Task: estimate the DFT-PBEsol result for Be5Au in F-43m.
Answer: electronic density of states near the Fermi level (within about 0.2 eV) 0.154 states/eV per atom, G_VRH 125.4 GPa, Young's modulus (Voigt–Reuss–Hill average) 292.5 GPa, elastic tensor component C11 327.7 GPa, elastic tensor component C12 55.39 GPa and elastic tensor component C44 118.7 GPa

Measurements on FeZn13 (C2/m) find a volume of 14.66 Å³/atom (293 K, diffraction).
Task: estimate the PET-OMAD-S (machine-learned potential) result for ζ-FeZn13.
Answer: atomic volume 14 Å3/atom

Q: What does SevenNet-l3i5 (machine-learned potential) give for tetragonal yttrium scandium indium nitride (Y2ScInN4) in I4/mmm?
A: The G_VRH is 92.25 GPa, the Young's modulus (Voigt–Reuss–Hill average) is 230.9 GPa, the elastic tensor component C11 is 274.2 GPa, the elastic tensor component C12 is 95.52 GPa, the elastic tensor component C13 is 102.3 GPa and the elastic tensor component C33 is 246.4 GPa.

Q: What does rev-vdW-DF2 give for AuCuNiSn in Pmn21?
A: The E_form is -0.1 eV per atom.

Task: estimate the rSCAN result for Ir2PdNiGe4 in Pm (remark: doubtful: it includes the strain energy of another functional's geometry).
Answer: E_form -0.4 eV per atom

Q: What does DFT-PBE give for hexagonal Ti3Ir3GeSi2 in P-6?
A: The E_form is -0.9 eV per atom.

Q: What does EAM (force field) give for monoclinic Fe-Co-Ni compound FeCo2Ni in P2/m?
A: The G_VRH is 58.67 GPa, the Young's modulus (Voigt–Reuss–Hill average) is 157.3 GPa, the Voigt-Reuss-Hill Poisson ratio ν_VRH is 0.340, the longitudinal wave velocity of the polycrystalline aggregate is 5.294 km s⁻¹, the speed of sound (shear waves, polycrystal) is 2.604 km s⁻¹ and the Debye temperature from elastic constants is 389.7 K.

Task: estimate the DFT-PBEsol result for monoclinic titanium niobium silicide (Ti3NbSi8) in Cm.
Answer: electronic density of states near the Fermi level (within about 0.4 eV) 0.336 states/eV per atom

Task: estimate the DFT-r2SCAN result for monoclinic lanthanum lutetium selenide (LaLuSe3) in P2_1/m.
Answer: theoretical band gap 1.8 eV

Q: What does DFT-PBEsol give for tetragonal BaNi2PAs in I4mm (remark: doubtful: the k-mesh, or the interpolation on it, may be too coarse)?
A: The electronic density of states near the Fermi level (within about 0.2 eV) is 0.752 states/eV per atom.

Task: estimate the PET-OMat-S (machine-learned potential) result for rhombohedral ordered Ga0.8Al0.2P in R3m (-0.75% biaxial strain in the (0001) plane).
Answer: strain-induced change in total energy 1.308 meV per atom and average in-plane normal stress (+ tensile, − compressive) -1.367 GPa

Q: What does MACE-MPA-0 (machine-learned potential) give for trigonal titanium tantalum tungsten nitride (Ti2TaWN4) in P3m1?
A: The elastic tensor component C44 is 76.62 GPa.

Q: What does DFT-PBE give for rhombohedral silver aluminum oxide (AgAlO2) in R3m (at 4.5 GPa)?
A: The electron effective mass m* is 0.33 m0.

Task: estimate the DFT-PBE result for wurtzite ZnSe in P63mc.
Answer: lowest ω_opt(Γ) (< 0 if imaginary) 54.63 cm^-1

Task: estimate the DFT-PBE result for trigonal WSiC2 in P3m1 (remark: without LO-TO splitting).
Answer: maximum zone-center phonon frequency (no LO-TO splitting) 767 cm^-1

Q: What does DFT (LDA) give for paraguanajuatite (Bi2Se3)?
A: The lowest ω_opt(Γ) (< 0 if imaginary) is 46.01 cm^-1.

Experimentally, Mg0.25Zn0.75O (alloy, P63mc) has a band gap of 3.83 eV (film, optical absorption).
Q: What does GLLB-SC give for trigonal ordered Mg0.25Zn0.75O in P3m1 (+2% uniaxial strain along [0001])?
A: The theoretical band gap is 2.9 eV.

Experimentally, unstrained GeBi2Te4 (R-3m) has a highest zone-centre phonon of 159.8 cm⁻¹ (single crystal, 4 K, Raman scattering).
Q: What does GFN1-xTB (tight binding) give for GeBi2Te4 in R-3m (-2% biaxial strain in the (0001) plane) (remark: without LO-TO splitting)?
A: The maximum zone-center phonon frequency (no LO-TO splitting) is 189 cm^-1.

Task: estimate the SevenNet-l3i5 (machine-learned potential) result for Sn2ZrTiO6 in P4/mmm (remark: without LO-TO splitting).
Answer: maximum zone-center phonon frequency (no LO-TO splitting) 756 cm^-1

Q: What does DFT-PBEsol give for orthorhombic Ta3SbO10 in Pmm2?
A: The atomic volume is 14 Å3/atom.

Q: What does DFT-PBEsol give for δ-YH2 in Fm-3m?
A: The electronic density of states near the Fermi level (within about 0.2 eV) is 0.227 states/eV per atom and the average v_F is 6.316 10⁵ m/s.

Task: estimate the DFT-PBEsol result for monoclinic Co-Fe compound Co3Fe in C2/m.
Answer: atomic volume 11 Å3/atom

Q: What does MACE-MPA-0 (machine-learned potential) give for tetragonal barium iron molybdenum selenide (Ba2FeMoSe6) in I4/m?
A: The atomic volume is 26 Å3/atom.

When unstrained Rh2O3 (III, Pbca) is measured, the band gap is 1.2 eV.
Task: estimate the DFT-PBE result for alpha-Rh2O3 (+1.5% biaxial strain in the (10-10) plane).
Answer: theoretical direct band gap 0.844 eV

Q: What does rVV10 give for tetragonal magnesium copper manganese oxide (Mg14CuMnO16) in P4/mmm (-0.8% biaxial strain in the (001) plane)?
A: The theoretical band gap is 0.0 eV.

Q: What does DFT (LDA) give for monoclinic ordered InSe0.5S0.5 in Pm (remark: doubtful: it includes the strain energy of another functional's geometry)?
A: The E_form is -0.5 eV per atom.

When InGaO3 (P63/mmc) is measured, the volume is 11.42 Å³/atom (diffraction).
Task: estimate the DFT-PBE result for rhombohedral indium gallium oxide (InGaO3) in R-3.
Answer: atomic volume 12 Å3/atom

Q: What does DFT-PBE give for orthorhombic La-Hf-Zr compound LaHf2Zr in Pmm2?
A: The speed of sound (shear waves, polycrystal) is 1.680 km s⁻¹ and the Debye temperature from elastic constants is 189.1 K.

Q: What does DFT-PBE give for tetragonal strontium zirconium titanium oxide (Sr3ZrTi2O9) in P4/mmm (+0.8% biaxial strain in the (001) plane)?
A: The atomic volume is 13 Å3/atom.

Q: What does DFT-r2SCAN give for beta-Ti3Au in Pm-3n?
A: The lowest ω_opt(Γ) (< 0 if imaginary) is 106.1 cm^-1.

Task: estimate the DFT-PBEsol result for RuCo2NiSi8 in P2/m (+0.5% biaxial strain in the (001) plane).
Answer: atomic volume 13 Å3/atom

Q: What does WC give for B1 LaTe (+1.5% biaxial strain in the (110) plane)?
A: The electronic density of states near the Fermi level (within about 0.2 eV) is 0.676 states/eV per atom, the average v_F is 6.698 10⁵ m/s, the strain-induced change in total energy is 4.525 meV per atom and the average in-plane normal stress (+ tensile, − compressive) is 1.383 GPa.